First-principles data

Formula  Space group  Case  Functional  Remark  Result  measured
SrZn$_{5}$  Pnma  -  r2SCAN  -  crystal density 6.13 g/cc; formation energy with respect to competing phases -26 meV per atom; cohesive energy 1.79 eV per atom; electronic density of states at the Fermi level N(E$_{F}$) 0.39 per eV per atom  -
CuCd2GaTe4  I-42m  -  a fit to the RPA's screening (on r²SCAN's bands)  -  range-separation parameter 1.17 Å⁻¹  -
AgC2N3  P3121  (10-10) surface  r²SCAN+rVV10  -  ionization potential (IP) 6.45 eV  -
wurtzite-derived Zn$_{3}$WN$_{4}$  -  -  G0W0 with spin-orbit coupling  -  calculated energy band gap 3.78 eV  band gap = 4.0 eV (powder, diffuse reflectance)
MgHgSeS  R3m  interstitial Ag atom (Ag$_{\mathrm{i}}$)  a hydrogen-like model (on r²SCAN+rVV10's band mass)  a hydrogen-like estimate  E$_{C}$ − E$_{D}$ 0.01 eV; depth ΔE of the deepest defect level from the closer of E$_{c}$ and E$_{v}$ 0.01 eV  -
Ag2InGaS4  I-4  neutral Ag vacancy  r²SCAN with the RPA's correction  -  formation energy of a neutral Ag vacancy including the random phase approximation correction 1.37 eV  -
Y$_{3}$Zn$_{7}$Ga$_{4}$  C2/m  interstitial Be atom (Be$_{\mathrm{i}}$)  r2SCAN  -  relaxation volume of one Be interstitial 19.1 Å³; net cell magnetic moment change ΔM for one added Be atom 0.00 Bohr magnetons  -
YCuSb$_{2}$  P4/nmm  -  r²SCAN, harmonic  -  lowest zone-center optical phonon frequency from r2SCAN (imaginary modes shown as negative) 31 1/cm; ω$_{max}$(Γ) (r2SCAN, no LO-TO splitting) 174 1/cm; DFT (r2SCAN) frequency of the lowest-lying period-doubling lattice mode (imaginary taken as negative) 17 1/cm; r²SCAN minimum phonon frequency (negative if imaginary, otherwise set to 0) 0 1/cm; upper limit of the r2SCAN phonon spectrum 180 1/cm; centre of gravity of the r²SCAN vibrational density of states 116 1/cm  -
K2CuNbSe4  Fddd  -  r²SCANh  -  calculated energy band gap 2.51 eV  -
Ti$_{3}$VC$_{4}$  R$\bar{3}$m  -  r2SCAN  -  net magnetization 0.00 μB/atom  -
Cu$_{32}$Cd$_{15}$MnO$_{64}$  I$\bar{4}$  -  r²SCAN+U  -  V/N 10.6 Å3/atom  -
cubic spinel zinc gallate(100) surface  -  -  r2SCAN  -  surface formation energy 1.38 J/m^2  -
Ca3Pd2Zn2P4  P-3m1  -  r2SCAN  -  net magnetization 0.00 μB/atom  -
Pt$_{15}$GaSi$_{24}$  P3m1  -  r2SCAN  -  heat of formation -0.48 eV per atom  -
MnTeO$_{3}$ (manganese tellurite)  Pnma  -  r²SCAN+U  -  bulk elastic modulus 86 GPa  -
Fe2S3  Cc  -  r²SCAN+rVV10  -  calculated lowest direct bandgap 1.04 eV  -
BiNb$_{2}$O$_{6}$  C2/m  -  r2SCAN  -  flatness of the equilibrium crystal habit 1.82; area fraction of the dominant facet family in the Wulff shape 39 %; weighted surface energy of the Wulff shape 0.327 J/m^2  -
Y$_{2}$IrGa$_{8}$(112) surface  P4/mmm  -  r2SCAN  -  surface formation energy 1.07 J/m^2  -
Ga$_{3}$Al(NO$_{2}$)$_{4}$(NO$_{3}$)$_{16}$  I$\bar{4}$  ISPIN = 1  HSE06+D3  -  crystal density 2.24 g/cc  -
ZrIrCu  Imma  -  r2SCAN  -  net magnetization 0.00 μB/atom  -
stannite Cu$_{2}$HgSiTe$_{4}$  I$\bar{4}$2m  -  PBEsol  -  shear modulus 23 GPa; elastic modulus 61 GPa  -
rankinite (tricalcium disilicate)  -  interstitial Na atom (Na$_{\mathrm{i}}$)  the study of a defect (r²SCAN, against HSE06's band edges)  -  ΔE$_{f}$ of the defect at midgap under optimal growth conditions for its formation -0.07 eV; formation energy of the interstitial with the Fermi level at midgap, referenced to the pure element -0.73 eV  -
CdZnTe$_{2}$  I$\bar{4}$2d  -  r2SCAN  -  net magnetization 0.00 μB/atom  -
Co21Sn2B6  Fm-3m  (111) surface  r2SCAN  -  DFT-r2SCAN H$_{2}$O adsorption energy -0.68 eV  -
Ba$_{8}$Ag$_{7}$PbTe$_{8}$F$_{8}$  I$\bar{4}$m2  -  r²SCAN+rVV10  -  heat of formation -2.15 eV per atom  -
Te$_{7}$O$_{6}$F$_{30}$  R$\bar{3}$  As substituting for Te (AsTe)  r²SCAN+rVV10, against HSE06's band edges  -  acceptor ionization energy 2.70 eV; depth ΔE of the deepest defect level from the closer of E$_{c}$ and E$_{v}$ 2.08 eV; defect-related photoluminescence (PL) peak energy 0.72 eV; classical barrier for nonradiative carrier capture 0.10 eV  -
Ba$_{24}$Bi$_{15}$VO$_{64}$  R3m  -  HSE06  -  calculated energy band gap 3.02 eV  -
Ho$_{2}$Pt$_{2}$O$_{7}$  Fd$\bar{3}$m  -  r2SCAN  -  V/N 11.9 Å3/atom  -
C$_{2}$N$_{2}$Se  Cmce  -  r²SCAN+rVV10  -  crystal density 2.16 g/cc; formation energy with respect to competing phases 731 meV per atom; cohesive energy 4.83 eV per atom  -
NiGa$_{7}$(BF$_{4}$)$_{8}$  P1  -  r2SCAN  the magnetic order is undecided  max. atomic moment 1.01 Bohr magnetons; volume magnetization μ$_{0M}$ 0.02 T; energy of the lowest non-ferromagnetic order relative to the ferromagnetic state 0.0 meV per magnetic atom  -
BaTa$_{2}$O$_{6}$ (barium metatantalate)  Imma  -  r2SCAN  -  crystal density 6.69 g/cc; cohesive energy 7.05 eV per atom  BaTa2O6 (hexagonal, P6/mmm): density = 7.65 g/cm³ (experimental density)
Y$_{2}$(CN$_{2}$)$_{3}$ (yttrium carbodiimide)  C2/m  -  DD-RSH-CAM with spin-orbit coupling  -  calculated energy by which the lowest direct gap exceeds the band gap with the DD-RSH-CAM functional 0.22 eV  -